We ran LAK on BaAl4 in #139 (+1.5% biaxial strain in the (001) plane) and found that its electronic DOS in a window of about ±0.4 eV centered on the Fermi energy is 0.236 states/eV per atom.
When rock-salt ZnO in Fm-3m is calculated with DFT-r2SCAN, the bulk elastic modulus is 193 GPa. Experimentally, it has a bulk modulus of 191 GPa (powder, 300 K, X-ray P-V-T Birch-Murnaghan fit).
When the (1 0 0) facet of SnSiO4 in #5 (5.0 Å thin film) is calculated with DFT-PBEsol, the work function Φ is 6.80 eV.
We ran DFT (LDA) on the (0 1 0) facet of TiVSi4 in #38 (3.4 Å thin film) and found that its electronic DOS in a window of about ±0.2 eV centered on the Fermi energy is 1.163 states/eV per atom.